Computed values

WNb2 (P-3m1), under +1% of biaxial strain in the (0001) plane ({111} on the underlying cubic axes) | r²SCAN+rVV10 | mean density of states in a window of roughly ±0.4 eV centred on EF: 0.848 states/eV per atom
GaVC2 (P63mc), (11-20) surface, 6.6 Å film | DFT-PBEsol | γ_surf: 1.97 J/m2
PbSiGe2 (Pmm2) | DFT-PBEsol | a: 4.150 angstrom | b-axis length: 4.187 angstrom | cell length c: 5.990 angstrom | D_calc: 6.071 g/cm3 | mean distance to the closest neighbouring atom: 2.517 angstrom | average distance between Pb and its 4 nearest neighbours: 2.655 angstrom
GeSi5 (Imm2), neutral vacant Ge site, 30-atom cell, Si-rich | DFT-PBEsol | formation energy E_f: 3.51 eV
zirconium disulfide (Pca21), (100) surface, 9.6 Å film | DFT-PBEsol | ionization potential (IP): 4.20 eV [observed: ZrS2 (P-3m1): ionisation energy = 6.9 eV (single crystal, (001) face, photoemission threshold)]
umangite (Cu3Se2), (100) surface, 9.4 Å film | vdW-DF2 | work function: 5.62 eV
TaSnSe4 (P2/m), free-standing 2D crystal, 1 layer | DFT (LDA) | mean density of states in a window of roughly ±0.2 eV centred on EF: 0.445 states/eV per atom
Mg2Al5 (I4/mmm), Hg dopant on a Mg site, 1 in 10 | DFT-PBEsol | mean density of states in a window of roughly ±0.4 eV centred on EF: 0.377 states/eV per atom
ordered Sc0.5Al0.5N (P3m1), (11-20) surface, 6.7 Å film | DFT-r2SCAN | electron affinity (EA): 1.85 eV
CsKSnCl6 (F-43m) | DFT-r2SCAN (remark: doubtful: it includes the strain energy of another functional's geometry) | mixing enthalpy with respect to Fm-3m Cs2SnCl6 and Fm-3m K2SnCl6: 5.900 meV per atom
ordered Zr0.5Ti0.5N (Pmmn), (100) surface, 7.7 Å film | DFT-PBE | mean distance to the closest neighbouring atom: 2.074 angstrom | slab thickness d between the centres of the outermost atoms: 6.278 angstrom | shortest nearest-neighbor distance: 1.979 angstrom
cesium aluminum molybdate (P-3m1), neutral vacant Mo site, 36-atom cell | DFT-PBEsol | total spin magnetic moment of the cell: 6.001 μ_B | highest spin moment of any atom: 1.454 μ_B
Mn3Pd2Au (Cmmm) | MACE-MPA-0 (machine-learned potential) (remark: doubtful: it relaxed to a cell whose proportions differ from the given one's by over 8%) | lowest zone-center optical phonon frequency (negative if imaginary): 65.14 cm-1
ScV4N5 (P4/mmm) | MACE-MPA-0 (machine-learned potential) | ΔEf: -0.63 eV per atom
ordered RuP0.5As0.5 (Pmc21), (010) surface, 12.9 Å film | DFT-PBEsol | calculated bandgap energy: 0.00 eV
lanthanum diiodide (I4/mmm), free-standing 2D crystal, 3 layers | revPBE | mean density of states in a window of roughly ±0.2 eV centred on EF: 0.321 states/eV per atom
monoclinic ZrO2 (P21/c), (010) surface, 5.2 Å film | rigid-ion Morse (force field) | γ_surf: 3.77 J/m2 [observed: ZrO2 (monoclinic, P21/c): mean surface energy = 2.9 J/m² (surface enthalpy, hydrated surface, averaged over facets, calorimetry on nanoparticles)]
FeB-type TiSi (Pnma), (001) surface, 12.4 Å film | DFT-PBE | calculated bandgap energy: 0.00 eV [observed: bulk TiSi (Pnma): band gap = 0 eV (metallic, no gap)]
BaMnAu2 (P4/mmm), (110) surface, 9.7 Å film | DFT-PBE | mean density of states in a window of roughly ±0.2 eV centred on EF: 0.675 states/eV per atom | spin polarization near the Fermi level: -33.00 % | highest spin moment of any atom: 4.082 μ_B
ordered Sn0.5Ge0.5F2 (P21), free-standing 2D crystal, 2 layers | DFT (LDA) | ionization potential (IP): 6.60 eV
InGaAl2P3As (Cm) | DFT-PBE (remark: doubtful) | εs: 12.6
Ni2AsBi (P-6m2), (11-20) surface, 7.6 Å film | PBE+rVV10L | mean density of states in a window of roughly ±0.2 eV centred on EF: 0.632 states/eV per atom
bismuth oxyselenide (I4/mmm), (100) surface, 3.9 Å film | DFT-PBEsol | electron affinity (EA): 3.48 eV
dhcp palladium, (0001) surface, 4.5 Å film | DFT-PBE | mean density of states in a window of roughly ±0.2 eV centred on EF: 2.424 states/eV per atom
B2 CoFe (Pm-3m) | PW91 | mean density of states in a window of roughly ±0.4 eV centred on EF: 0.786 states/eV per atom | spin polarization near the Fermi level: -62.10 % | highest spin moment of any atom: 2.682 μ_B [observed: ordered moment = 2.8 μB (for Fe, ordered alloy, approximate, neutron diffraction and magnetization)]
stishovite (SiO2) (P42/mnm), (110) surface, 5.9 Å film | r²SCAN+D4 | calculated bandgap energy: 5.01 eV [observed: bulk SiO2 (P42/mnm): optical gap = 8.75 eV (single crystal, 290 K, optical absorption threshold)]
lithium arsenide (Pm-3m), (111) surface, 11.4 Å film | DFT-PBEsol | work function: 3.83 eV
CoAg (R-3m), (11-20) surface, 8.0 Å film | DFT-PBEsol | net spin moment: 0.83 Bohr magnetons per atom
hafnium phosphide (Fm-3m), (001) surface, 7.9 Å film | DFT (LDA) | work function: 3.89 eV
ordered Sn0.25Si0.75O2 (P2) | rigid-ion Morse (force field) (remark: doubtful: it relaxed to a cell whose proportions differ from the given one's by over 8%) | Debye temperature derived from elastic moduli: 548.4 K
tantalum pentoxide (Cmmm), (010) surface, 19.5 Å film | LAK (remark: doubtful: it includes the strain energy of another functional's geometry) | γ_surf: 0.75 J/m2
NbVCO (R3m), (11-20) surface, 7.6 Å film | DFT-PBEsol | γ_surf: 2.67 J/m2